Calculated properties

MgLa2CoAg (P4/mmm) / MACE-MPA-0 (machine-learned potential) / volume per atom: 27.4 Å³ per atom
FeHgO (C2/m), spins ferromagnetic / PBEsol / average DOS within approximately ±0.2 eV of the Fermi level: 0.601 states/eV per atom / spin polarisation in the vicinity of the Fermi level: -36.68 % / largest local spin magnetic moment μ_spin: 2.673 μ_B
2H-YCuO2, under biaxial strain of -1.5% in the (0001) plane / LDA / calculated minimum direct band gap: 2.688 eV
AlIn3N4 (No. 38) / HSE06 / CBM effective mass: 0.15 m_0
Nb5Ru (P4/mmm) / WC / average DOS within approximately ±0.2 eV of the Fermi level: 0.767 states/eV per atom
Mn3Co4Ni5 (No. 25) / PBEsol / volume per atom: 10.5 Å³ per atom
SiSn (No. 164), uniaxial strain ∥ [11-20]: -1% / GFN1-xTB (tight binding) / volume per atom: 27.4 Å³ per atom
A15 Nb3Si, under biaxial strain of -2.4% in the (111) plane / vdW-DF2 / calculated energy band gap: 0.00 eV [measured: unstrained Nb3Si (Pm-3n): band gap = 0 eV (a metal, no gap)]
C2H7ClN4O4Se (No. 2) / rVV10 / shear modulus (VRH average): 6.53 GPa / isotropic Young's modulus in the Voigt–Reuss–Hill (VRH) scheme: 17.44 GPa / isotropic Poisson ratio (VRH): 0.335
ScGa3Al3N7 (No. 8), uniaxial strain ∥ [010]: -4.5% / PBEsol / directional harmonic mean hole mass ⟨1/m_h*⟩⁻¹: 0.907 m_0 / energy difference ΔE with respect to the unstrained lattice: 21.46 meV atom⁻¹ / uniaxial stress (+ tensile, − compressive): -13.69 GPa
Y2Au4In3 (No. 164) / PET-OMat-S (machine-learned potential) / elastic tensor component C44: 13.59 GPa / isotropic Poisson ratio (VRH): 0.391 / longitudinal wave speed c_L in a polycrystal: 2.982 km/s / aggregate shear-wave velocity V_S: 1.261 km/s / θ_D from elastic constants: 151.1 K
Ba2Mg4GaSn3 (No. 115), uniaxial strain ∥ [001]: +1.5% / optB88-vdW / calculated energy band gap: 0.00 eV